Calculated properties

Formula & Space group & Case & Theory & Remark & Calculated energy gap [eV] & lab value \\
\hline
Ti5Ru4Ga & P4/mmm, No. 123 & (110) facet, 6.5 Å thick film & DFT (LDA) & - & 0.0 & - \\
Au2ZnAl2 & Pmmn, No. 59 & (010) facet, 8.7 Å thick film & SOGGA & - & 0.0 & - \\
Au2CuSn4 & C2/m, No. 12 & (110) facet, 11.6 Å thick film & DFT-HSE06 & - & 0.0 & - \\
GaAl2N3 & C2/m & - & DFT-PBEsol & - & 2.8 & GaAl2N3 (alloy, P63mc): band gap = 4.87 eV (film, optical transmittance and reflectance) \\
Ir8Ag5Rh & Amm2, No. 38 & - & DFT-PBEsol & - & 0.0 & - \\
CoPdNi2 & P3m1, No. 156 & - & DFT-HSE06 & - & 0.0 & - \\
Ti5Ir6Zn & Immm & (001) surface, 12.3 Å film & HSE12s & - & 0.0 & - \\
Sc5Ir4In & P4/mmm, No. 123 & (101) facet, 9.2 Å thick film & DFT-r2SCAN & - & 0.0 & - \\
Li2HCl & R-3m, No. 166 & (11-20) facet, 5.0 Å thick film & DFT-PBEsol & - & 3.2 & - \\
Ag2SiTe3 & Cmc2_1, No. 36 & - & DFT-r2SCAN & - & 0.8 & - \\
ZrV3Co2 & Fmm2 & - & DFT-PBEsol & - & 0.0 & - \\
Hf3PTe3 & P2_1/m, No. 11 & - & DFT-r2SCAN & - & 0.0 & - \\
NbFe2In & Fm-3m, No. 225 & - & DFT-HSE06 & doubtful: a missing or small moment may come from starting with too little spin, or none & 1.4 & - \\
delafossite LaCuO2 & R-3m, No. 166 & - & GW (G0W0 from r2SCAN) & - & 3.4 & - \\
TaNb2 & - & (001)-cut slab, thickness of about 10 Å, with substitution of the outermost Nb by Hf & DFT-HSE06 & - & 0.0 & - \\
HfTaWSn & Pm & - & BLYP & - & 0.0 & - \\